Calculated properties

Compound & Symmetry & Case & Functional & Result & expt. \\
\hline
hypochlorous acid & P2_12_12_1, orthorhombic & - & r2SCAN+D4 & ρ_calc 1.54 g/cm3; decomposition energy (negative if stable) 174 meV per atom & - \\
AgSc2AsTe2 & P-3m1, trigonal & - & DFT-r2SCAN & ρ_calc 5.95 g/cm3; decomposition energy (negative if stable) 66 meV per atom; atomisation energy per atom 4.14 eV/atom; DOS at EF 0.11 per eV per atom & - \\
Cr2VO5 & Cmcm, orthorhombic & - & r2SCAN+U & volume per atom 10.9 Å³/atom & - \\
Ba2TiNbO6 & Fm-3m & - & DFT-r2SCAN & volume per atom 13.3 Å³/atom & - \\
Rb4CaBr6 & R-3c, rhombohedral & - & r2SCAN+rVV10 & ρ_calc 3.56 g/cm3; decomposition energy (negative if stable) -9 meV per atom; atomisation energy per atom 3.41 eV/atom & - \\
manganese(III) fluoride & P2_1/c, monoclinic & - & r2SCAN+U & maximum local moment m_max 3.31 Bohr magnetons; volume magnetization μ0M 0.89 T; ferromagnetic stabilization energy relative to the lowest competing magnetic order 10.5 meV per magnetic atom & MnF3 (monoclinic, C2/c): ordered moment = 4 μB (for Mn, 4.2 K) \\
cesium tellurium iodide & Fm-3m, cubic & - & DFT-PBE & ρ_calc 4.34 g/cm3; decomposition energy (negative if stable) -64 meV per atom; atomisation energy per atom 2.14 eV/atom & density = 4.7 g/cm³ (cubic) \\
LiCrGeO4 & P4_122, tetragonal & - & r2SCAN+U & net magnetization 0.00 μ_B/atom & - \\
K2Co3S4 & Ibam & - & DFT-r2SCAN & volume per atom 21.5 Å³/atom & - \\
lutetium oxybromide & P4/nmm, tetragonal & - & DFT-r2SCAN & ρ_calc 7.38 g/cm3; atomisation energy per atom 5.97 eV/atom & - \\
ZrCoSn & P-62m, hexagonal & - & DFT-PBE & ρ_calc 8.40 g/cm3; decomposition energy (negative if stable) 5 meV per atom; atomisation energy per atom 5.27 eV/atom; DOS at EF 0.32 per eV per atom & - \\
CaNdAlO4 & P4/nmm, tetragonal & - & r2SCAN+rVV10 & formation energy from the elements -3.53 eV/atom & - \\
inverse Heusler Mn2CoGa & - & - & DFT-PBE & formation energy from the elements -0.14 eV/atom & - \\
BaAu3 & Pm-3m, cubic & - & DFT-PBE & ρ_calc 11.96 g/cm3; decomposition energy (negative if stable) 328 meV per atom; atomisation energy per atom 3.04 eV/atom; DOS at EF 0.47 per eV per atom & - \\
IrPTe & Pmn2_1, orthorhombic & - & r2SCAN+D4 & ρ_calc 10.18 g/cm3; decomposition energy (negative if stable) 46 meV per atom & - \\
B1 manganese(II) oxide & - & - & r2SCAN+U & volume per atom 11.0 Å³/atom & volume = 10.98 Å³/atom (diffraction) \\
Cs4CoO4 & I-42m, tetragonal & - & DFT-PBE & volume per atom 33.0 Å³/atom & - \\
ordered PtCd0.5Zn1.5 & Cmmm, orthorhombic & - & DFT-r2SCAN & ρ_calc 10.56 g/cm3; decomposition energy (negative if stable) 23 meV per atom; atomisation energy per atom 3.27 eV/atom; DOS at EF 0.25 per eV per atom & - \\
Rb2Cr3S4 & Cm, monoclinic & transition: Néel & PBE force theorem, Monte Carlo & antiferromagnetic ordering temperature T_N (force theorem) 216 K & - \\
La8I4Br3 & P-6m2 & - & DFT-r2SCAN & formation energy from the elements -1.22 eV/atom & - \\
CsFeO2 & Cc, monoclinic & - & r2SCAN+U & ρ_calc 4.95 g/cm3 & - \\
AgP3Se6 & R3, rhombohedral & - & r2SCAN+rVV10 & exfoliation energy 16.8 meV Å⁻² & - \\
AgCuB2Se4 & I-4, tetragonal & - & HSEsol & calculated direct gap Eg^dir 2.52 eV; ρ_calc 6.02 g/cm3 & - \\
magnesium peroxide & P6/mmm, hexagonal & - & DFT-PBE & ρ_calc 3.13 g/cm3; atomisation energy per atom 3.15 eV/atom; DOS at EF 0.46 per eV per atom & MgO2 (Pa-3): density = 3.3 g/cm³, cohesive energy = 303.6 kcal/mol, or 4.388 eV per atom (single crystal, atomization enthalpy at 298.15 K) \\